compound, symmetry, system, experiment, functional, result
HgN2Si, #122, 2.5 GPa, -, DFT-PBE, a 4.851 Å; c-axis lattice parameter 8.352 Å; mass density 8.676 g/cc; average nearest-neighbor distance ⟨dNN⟩ 1.901 Å; shortest interatomic distance involving Hg 2.339 Å
KCd4P3, R-3m, -, "a = 4.353, c = 35.381 Å (200 K, diffraction)", DFT-PBEsol, a 4.328 Å; c-axis lattice parameter 35.11 Å; mass density 5.087 g/cc; average nearest-neighbor distance ⟨dNN⟩ 2.673 Å; shortest bond length from Cd to its first coordination sphere 2.551 Å; distance from Cd to its farthest first-shell neighbor 2.730 Å
Cu2CoSnSe4, Fmm2, -1.5% uniaxial strain along [001], "unstrained Cu2CoSnSe4 (tetragonal, I-42m): density 5.6699 g/cm³ (calculated from X-ray cell)", DFT-PBEsol, a 7.959 Å; unit-cell edge length b 8.023 Å; c-axis lattice parameter 10.89 Å; mass density 5.928 g/cc; average nearest-neighbor distance ⟨dNN⟩ 2.367 Å; shortest bond length from Sn to its first coordination sphere 2.634 Å
cadmium chloride, #166, (0001) in-plane biaxial strain of +1.5%, "unstrained CdCl2 (C19, R-3m): a = 3.86, c = 17.5 Å; unstrained CdCl2 (hexagonal, R-3m): density 4.05 g/cm³", r2SCAN+D3(BJ), a 3.899 Å; c-axis lattice parameter 17.11 Å; mass density 4.053 g/cc; average nearest-neighbor distance ⟨dNN⟩ 2.653 Å; shortest bond length from Cl to its first coordination sphere 2.653 Å; distance from Cl to its farthest first-shell neighbor 2.653 Å
BaN8Si4Sr3, #8, (001) in-plane biaxial strain of +3%, -, DFT-PBEsol, a 11.43 Å; unit-cell edge length b 5.694 Å; c-axis lattice parameter 7.207 Å; mass density 4.423 g/cc; average nearest-neighbor distance ⟨dNN⟩ 1.959 Å; shortest bond length from Sr to its first coordination sphere 2.561 Å
STeW, #187, -, -, rVV10, a 3.401 Å; c-axis lattice parameter 26.79 Å; mass density 8.504 g/cc; average nearest-neighbor distance ⟨dNN⟩ 2.591 Å
KLaO6Sn2, #123, (001) in-plane biaxial strain of +1%, -, DFT-r2SCAN, a 4.095 Å; c-axis lattice parameter 8.118 Å; mass density 6.238 g/cc; average nearest-neighbor distance ⟨dNN⟩ 2.193 Å; shortest bond length from O to its first coordination sphere 2.001 Å; distance from O to its farthest first-shell neighbor 2.067 Å
InC, P63/mmc, -, -, DFT-PBEsol, a 3.839 Å; c-axis lattice parameter 5.002 Å; mass density 6.599 g/cc; average nearest-neighbor distance ⟨dNN⟩ 2.216 Å
Mo3NbW2, #35, (010) in-plane biaxial strain of +3%, -, DFT-r2SCAN, a 3.272 Å; unit-cell edge length b 4.384 Å; c-axis lattice parameter 13.91 Å; mass density 12.45 g/cc; average nearest-neighbor distance ⟨dNN⟩ 2.735 Å; shortest bond length from Mo to its first coordination sphere 2.735 Å
Ge2Se3Sn, #8, -, -, DFT-PBEsol, a 13.35 Å; unit-cell edge length b 4.017 Å; c-axis lattice parameter 5.762 Å; mass density 5.921 g/cc; average nearest-neighbor distance ⟨dNN⟩ 2.684 Å; lattice parameter β (conventional cell) 114.6 °
MoSe8W3, #44, (010) in-plane biaxial strain of -1.5%, -, PBE+D3(BJ), a 3.231 Å; unit-cell edge length b 25.70 Å; c-axis lattice parameter 5.597 Å; mass density 9.142 g/cc; average nearest-neighbor distance ⟨dNN⟩ 2.525 Å; shortest bond length from Se to its first coordination sphere 2.521 Å
Ge5Si3Sn2, #8, -, -, DFT-PBEsol, a 13.55 Å; unit-cell edge length b 4.074 Å; c-axis lattice parameter 9.985 Å; mass density 4.737 g/cc; average nearest-neighbor distance ⟨dNN⟩ 2.453 Å; lattice parameter β (conventional cell) 119.4 °
NaLaHf2O6, P4/mmm, at 12 GPa, -, DFT-PBE, a 3.992 Å; mass density 7.867 g/cc; average nearest-neighbor distance ⟨dNN⟩ 2.163 Å; mean bond length between the Hf site and its 6 nearest neighbours 2.023 Å
βII-lithium iron silicate, -, -, "a = 6.278, b = 5.351, c = 4.972 Å (diffraction, on the paper's own axes)", PBE+U, a 6.335 Å; unit-cell edge length b 5.387 Å; c-axis lattice parameter 5.003 Å
Li8O6Pt, #148, 2.5 GPa, "Li8O6Pt (R-3) at ambient pressure: a = 5.415, c = 15.014 Å (X-ray diffraction)", DFT-PBEsol, a 5.368 Å; c-axis lattice parameter 14.80 Å; mass density 4.675 g/cc; average nearest-neighbor distance ⟨dNN⟩ 1.898 Å; shortest bond length from O to its first coordination sphere 1.853 Å; distance from O to its farthest first-shell neighbor 2.308 Å
ScSi2TaO8, I-4m2, +0.75% biaxial strain in the (110) plane, -, DFT-PBEsol, a 6.487 Å; c-axis lattice parameter 5.961 Å; mass density 5.431 g/cc; average nearest-neighbor distance ⟨dNN⟩ 1.707 Å; shortest bond length from Si to its first coordination sphere 1.635 Å; distance from Si to its farthest first-shell neighbor 1.635 Å
Mo5Nb2, #69, -, -, DFT-PBEsol, a 3.163 Å; unit-cell edge length b 4.500 Å; c-axis lattice parameter 31.24 Å; mass density 9.942 g/cc; average nearest-neighbor distance ⟨dNN⟩ 2.702 Å; shortest bond length from Mo to its first coordination sphere 2.677 Å
AsIn3PSb, #8, (001) in-plane biaxial strain of -3.6%, -, DFT-PBE, a 14.13 Å; unit-cell edge length b 4.270 Å; c-axis lattice parameter 12.86 Å; mass density 5.388 g/cc; average nearest-neighbor distance ⟨dNN⟩ 2.624 Å; shortest bond length from P to its first coordination sphere 2.549 Å
In4AsSb2P, Pm, -, -, DFT-r2SCAN, a 7.694 Å; unit-cell edge length b 4.442 Å; c-axis lattice parameter 7.713 Å; mass density 5.401 g/cc; average nearest-neighbor distance ⟨dNN⟩ 2.655 Å; lattice parameter β (conventional cell) 109.4 °
C8Si7Sn, #160, (0001) in-plane biaxial strain of +1%, -, DFT-PBE, a 3.188 Å; c-axis lattice parameter 62.08 Å; mass density 3.750 g/cc; average nearest-neighbor distance ⟨dNN⟩ 1.907 Å; shortest bond length from Si to its first coordination sphere 1.852 Å; distance from Si to its farthest first-shell neighbor 1.943 Å
PbSi7C8, P3m1, -3% uniaxial strain along [0001], -, DFT-PBE, a 3.182 Å; c-axis lattice parameter 20.31 Å; mass density 4.660 g/cc; average nearest-neighbor distance ⟨dNN⟩ 1.875 Å; shortest bond length from Si to its first coordination sphere 1.805 Å; distance from Si to its farthest first-shell neighbor 1.930 Å
As3RbZn4, #123, (001) in-plane biaxial strain of +0.75%, "unstrained As3RbZn4 (P4/mmm): a = 4.171, c = 10.355 Å (200 K, diffraction)", DFT-PBE, a 4.247 Å; c-axis lattice parameter 10.43 Å; mass density 5.045 g/cc; average nearest-neighbor distance ⟨dNN⟩ 2.698 Å; shortest bond length from Zn to its first coordination sphere 2.529 Å; distance from Zn to its farthest first-shell neighbor 2.677 Å
AlGaO3, #161, -1% [1-100] uniaxial strain, -, DFT-PBEsol, a 4.855 Å; c-axis lattice parameter 13.23 Å; mass density 5.303 g/cc; average nearest-neighbor distance ⟨dNN⟩ 1.879 Å; shortest bond length from O to its first coordination sphere 1.869 Å; distance from O to its farthest first-shell neighbor 2.097 Å
NaLiNb2O6, R3, -2% biaxial strain in the (0001) plane, -, DFT-PBEsol, a 5.229 Å; c-axis lattice parameter 13.98 Å; mass density 4.691 g/cc; average nearest-neighbor distance ⟨dNN⟩ 1.942 Å; shortest bond length from Na to its first coordination sphere 2.238 Å; distance from Na to its farthest first-shell neighbor 2.469 Å
Au3Na4, #65, (001) in-plane biaxial strain of +0.5%, -, DFT-PBEsol, a 4.982 Å; unit-cell edge length b 20.11 Å; c-axis lattice parameter 2.833 Å; mass density 7.987 g/cc; average nearest-neighbor distance ⟨dNN⟩ 2.833 Å; shortest bond length from Au to its first coordination sphere 2.833 Å
2H-LiNbS2, P63/mmc, -1.2% uniaxial strain along [11-20], "unstrained LiNbS2 (P63/mmc): a = 3.331, c = 12.9 Å", DFT-PBEsol, a 3.326 Å; c-axis lattice parameter 12.89 Å; mass density 4.442 g/cc; average nearest-neighbor distance ⟨dNN⟩ 2.484 Å; shortest bond length from S to its first coordination sphere 2.470 Å; distance from S to its farthest first-shell neighbor 2.536 Å
AgLi3H8N4, I-4, -, -, DFT-PBEsol, a 4.875 Å; c-axis lattice parameter 11.10 Å; mass density 2.427 g/cc; average nearest-neighbor distance ⟨dNN⟩ 1.309 Å; shortest bond length from Ag to its first coordination sphere 2.393 Å; distance from Ag to its farthest first-shell neighbor 2.727 Å
CdSeTe4Zn4, #166, -, -, DFT-r2SCAN, a 4.013 Å; c-axis lattice parameter 50.36 Å; mass density 6.832 g/cc; average nearest-neighbor distance ⟨dNN⟩ 2.828 Å
AlAsPSc, #25, -, -, DFT-PBEsol, a 3.980 Å; unit-cell edge length b 4.057 Å; c-axis lattice parameter 5.966 Å; mass density 3.066 g/cc; average nearest-neighbor distance ⟨dNN⟩ 2.452 Å
VC, P-6m2, -2% biaxial strain in the (0001) plane, "unstrained VC (face-centred cubic, Fm-3m): density 5.77 g/cm³", DFT-PBEsol, a 2.750 Å; c-axis lattice parameter 2.680 Å; mass density 5.959 g/cc; average nearest-neighbor distance ⟨dNN⟩ 2.077 Å; shortest bond length from C to its first coordination sphere 2.077 Å; distance from C to its farthest first-shell neighbor 2.077 Å
titanium disulfide, #164, (0001) in-plane biaxial strain of +3%, "unstrained TiS2 (P-3m1): density 3.22 g/cm³ (approximate); unstrained TiS2 (hexagonal layered, P-3m1): a = 3.408, c = 5.699 Å (powder)", PBE+D3(BJ), a 3.458 Å; c-axis lattice parameter 5.448 Å; mass density 3.297 g/cc; average nearest-neighbor distance ⟨dNN⟩ 2.431 Å; shortest bond length from Ti to its first coordination sphere 2.431 Å; distance from Ti to its farthest first-shell neighbor 2.431 Å
CSi5, #119, -, -, DFT-PBEsol, a 3.569 Å; c-axis lattice parameter 15.41 Å; mass density 2.579 g/cc; average nearest-neighbor distance ⟨dNN⟩ 2.160 Å; shortest bond length from Si to its first coordination sphere 2.035 Å; distance from Si to its farthest first-shell neighbor 2.297 Å